Computed values

monoclinic CrP2O8 (space group No. 15) was studied in hybrid DFT (HSE06), where its calculated band gap E_g equals 1.91 eV.
Within hybrid DFT (HSE06), monoclinic Na3CrCO7P (space group No. 11) is found to have a calculated band gap E_g of 3.83 eV.
Within hybrid DFT (HSE06), monoclinic RhZn3K2F12 (space group No. 12) is found to have a calculated band gap E_g of 1.45 eV.
Within hybrid DFT (HSE06), monoclinic MgH2Se2O8 (space group No. 14) is found to have a calculated band gap E_g of 5.76 eV.
Hf2TiN2 (space group Pnma) was studied in hybrid DFT (HSE06), where its calculated band gap E_g equals 0.00 eV.
monoclinic Ru2Si (space group No. 8) was studied in DFT (r2SCAN), where its calculated band gap E_g equals 0.00 eV.
Within hybrid DFT (HSE06), Ca2Te2O7 (space group Cm) is found to have a calculated band gap E_g of 4.37 eV.
Within hybrid DFT (HSE06), monoclinic RbGeCl3 (space group No. 11) is found to have a calculated band gap E_g of 4.62 eV. Measurements on it find an optical gap of 3.9 eV (powder, UV-visible absorption edge).
Within r2SCAN+rVV10, LaCuTe2 (space group P21/c) is found to have a calculated band gap E_g of 0.85 eV.
Within hybrid DFT (HSE06), orthorhombic Hf2CaF11 (space group No. 72) is found to have a calculated band gap E_g of 0.00 eV.
Within hybrid DFT (HSE06), BiS2 (space group P21) is found to have a calculated band gap E_g of 1.52 eV. Measurements on BiS2 (monoclinic high-pressure phase, C2/m) find a band gap of 1.1 eV (powder, UV-Vis-NIR spectroscopy).
Within DFT (r2SCAN), ZrFe3B2 (space group P6/mmm) is found to have a calculated band gap E_g of 0.00 eV.